Computed values

| Crystal | Space group | System | Functional | Volume [Å³/atom] | measured |
|---|---|---|---|---|---|
| trigonal Ni3PdSi2 | P-3m1, trigonal | under 3 GPa | DFT-PBEsol | 11.4 | - |
| trigonal AlInSb2 | P3m1, trigonal | - | DFT-PBE | 33.0 | - |
| monoclinic Hg2S3SeZn2 | Pm, monoclinic | - | RPBE | 24.9 | - |
| hexagonal In3Pd8Sn | P-6m2, hexagonal | - | DFT-r2SCAN | 16.7 | - |
| trigonal HfS4Zr | P-3m1, trigonal | - | SevenNet-0+D3(BJ) (machine-learned potential) | 21.6 | - |
| 4H-zinc(II) sulfide | - | - | DFT-PBE | 20.2 | volume = 19.81 Å³/atom (4-layer polytype, diffraction) |
| monoclinic Cu2TiZr | Cm, monoclinic | -0.5% [001] uniaxial strain | MACE-MPA-0 (machine-learned potential) | 16.1 | - |
| anti-Ruddlesden-Popper Ba4Sb2O | I4/mmm | - | MACE-MPA-0+D3(BJ) (machine-learned potential) | 35.8 | volume = 33.55 Å³/atom (diffraction) |
| monoclinic indium pyrosilicate | C2/m, monoclinic | under 12 GPa | DFT-PBEsol | 11.3 | In2Si2O7 (C2/m) at ambient pressure: volume = 11.89 Å³/atom (300 K, diffraction) |
| zincblende silver(I) chloride | - | +1% [110] uniaxial strain | DFT-PBE | 27.7 | unstrained AgCl (Fm-3m): volume = 21.33 Å³/atom (diffraction) |
| trigonal GeSi2 | P3m1, trigonal | -1% [0001] uniaxial strain | DFT (LDA) | 20.1 | - |
| monoclinic BrGeI2Rb | Cm, monoclinic | - | MACE-MPA-0 (machine-learned potential) | 44.2 | - |
| trigonal Cd2Hg2S3Se | P3m1, trigonal | - | DFT-PBEsol | 26.0 | - |
| hexagonal MoSe8W3 | P-6m2, hexagonal | - | rVV10 | 21.4 | - |
| BaSrHf2O6 | P4/mmm | - | DFT-r2SCAN | 14.1 | - |
| rhombohedral MoNaO2 | R-3m, rhombohedral | under biaxial strain of -0.75% in the (11-20) plane | DFT-PBEsol | 10.1 | - |
| orthorhombic AlGa2InSb4 | Pmm2, orthorhombic | -1% [100] uniaxial strain | DFT-r2SCAN | 30.3 | - |
| cubic Cl3HgRb | Pm-3m, cubic | - | DFT-r2SCAN | 29.7 | - |
| hexagonal BeN2Re | P63/mmc, hexagonal | - | PET-MAD-S 1.6 (machine-learned potential) | 8.2 | - |
| WMo | Cmmm | +0.8% biaxial strain in the (100) plane | CHGNet 0.3.0 (machine-learned potential) | 16.1 | - |
| orthorhombic As2BiI2Nb | Imm2, orthorhombic | - | PET-OMAD-S (machine-learned potential) | 31.0 | - |
| Sn3GeO8 | Pmm2 | - | MACE-MPA-0 (machine-learned potential) | 11.9 | - |
| γ-InSe | R3m | at 1.5 GPa | PBE+D3(BJ) | 28.0 | - |
| β-silver bismuth diselenide | - | - | revPBE+D3(BJ) | 23.7 | volume = 24.77 Å³/atom (diffraction) |
| BaSrZrTiO6 | Pmmm | at 2 GPa | rigid-ion Morse (force field) | 13.3 | - |
| CdZn3S4 | P-43m | - | Stillinger-Weber (force field) | 21.1 | - |
| CaAgGaSb2 | P3m1 | -0.5% biaxial strain in the (10-10) plane | DFT-PBEsol | 26.0 | - |
| tetragonal lead zirconate titanate 50/50 | P4mm, tetragonal | +1% [110] uniaxial strain | DFT-PBE | 14.2 | - |
| monoclinic GST-225 | Cm, monoclinic | - | DFT-PBEsol | 29.9 | - |
| monoclinic AsIn2P | Pm, monoclinic | - | DFT-PBEsol | 26.8 | - |
| hexagonal H3O3Y | - | - | DFT-PBE | 8.8 | volume = 8.59 Å³/atom (diffraction) |
| trigonal GaGe2SbTe5 | P3m1, trigonal | under biaxial strain of -2.4% in the (0001) plane | rev-vdW-DF2 | 27.7 | - |